Calculated properties

We ran r²SCAN on Na3Sb3O6(AsO4)2 (P21/c) and found that its occupation n_4p per As atom is 1.2, its band center ε_4p − E_VBM of occupied As states is -4.72 eV, its occupation n_2p per O atom is 5.0 and its band center ε_2p − E_VBM of occupied O states is -2.25 eV.
We ran r²SCAN on 8-manganese tetraphosphide and found that its cell volume per atom is 14.4 A^3/atom. In experiments on MnP4 (P-1), the volume is 14.60 Å³/atom (diffraction).
When trigonal Zr₃HfC₂Te₂ (#156) is calculated with r²SCAN (remark: metallic, and in good metals electrons carry most of the heat), the bulk-to-shear modulus ratio is 1.47, the longitudinal elastic wave velocity (v_l) is 5.72 km s⁻¹, the sound velocity v_T (shear mode) is 3.42 km s⁻¹, the average sound velocity is 3.78 km s⁻¹, the characteristic Debye temperature Θ is 429 K and the minimum lattice thermal conductivity is 1.0 W/m·K.
We ran r²SCAN on SrPd4Ga6 (P-6m2) and found that its Bader partial charge averaged over Sr sites is 1.40 e, its Bader partial charge averaged over Pd sites is -0.84 e and its Bader partial charge averaged over Ga sites is 0.33 e.
We ran r²SCAN on orthorhombic IrCoZr₂ (#38) and found that its average QTAIM atomic volume of Zr is 14.0 Å^3, its average QTAIM atomic volume of Co is 18.2 Å^3 and its average QTAIM atomic volume of Ir is 24.1 Å^3.
We ran r²SCAN on Ti6NbZn5 (Cmmm) and found that its shear modulus G is 30.7 GPa, its Young's modulus of elasticity is 84.9 GPa, its Poisson's ratio is 0.38, its theoretical density is 6.23 g/cc, its bulk modulus B is 121 GPa and its universal anisotropy index (5G_V/G_R + K_V/K_R − 6) is 51.
We ran r²SCAN+rVV10 on bulk Janus 2H-molybdenum sulfide selenide and found that its average QTAIM atomic volume of Mo is 13.1 Å^3, its average QTAIM atomic volume of Se is 23.2 Å^3 and its average QTAIM atomic volume of S is 21.6 Å^3.
When tetragonal Al₂CoFe (#123) is calculated with r²SCAN, the bulk modulus B is 153 GPa.